crystal; space group; system; functional; remark; result; observed
Mg4SSe3; R3m, no. 160; -; DFT-r2SCAN; -; theoretical direct band gap 3.349 eV; -
Sc2In2AlN5; C2/m; -; r²SCAN+D3(BJ); doubtful: it includes the strain energy of another functional's geometry; formation energy per atom -1.11 eV per atom; -
RhCuTe4; P2/m, no. 10; -; DFT-r2SCAN; -; lowest q = 0 optical phonon frequency ν_opt (minus sign if imaginary) 59.92 cm⁻¹; -
In4SeS3; Cm, no. 8; -; DFT (LDA); -; volume per atom 26.1 Å^3/atom; -
Zr2Nb; I4/mmm; -; PBEsol+DMFT; -; "largest lasting magnetic moment of any d shell in the paramagnetic regime 0.241 μ_B; largest instantaneous d-shell moment m_inst 1.789 μ_B; mass enhancement m*/m 1.073"; -
YAlSi2O7; C2, no. 5; -; DFT-r2SCAN; -; electron effective mass 0.52 m₀; -
Sr2Se3; I41md, no. 109; -; DFT-r2SCAN; -; volume per atom 28.4 Å^3/atom; -
Ba6SSe3Te2; C2/m; -; PET-OMAD-S+D3(BJ) (machine-learned potential); -; volume per atom 35.4 Å^3/atom; -
CaCsSCl; R3m, no. 160; -; r²SCAN+rVV10+SOC; doubtful; electron effective mass 0.61 m₀; -
Nb3Ta4Mo; P4/mmm, no. 123; -; DFT-r2SCAN; -; "ρab (phonon-limited, 300 K) 15.99 μΩ-cm; phonon-limited resistivity along the c axis at 300 K 23.28 μΩ-cm; electron-phonon coupling constant λ 1.035; mean free path of electrons at 300 K 3.356 nm"; -
PbZn3SeTe3; Pmm2, no. 25; on the lattice of PbCd3SeTe3; DFT-r2SCAN; -; theoretical direct band gap 1.660 eV; -
BaGa2As2; R-3m, no. 166; -; DFT-r2SCAN; -; volume per atom 26.0 Å^3/atom; BaGa2As2 (P21/c): volume 25.62 Å³/atom (200 K, diffraction)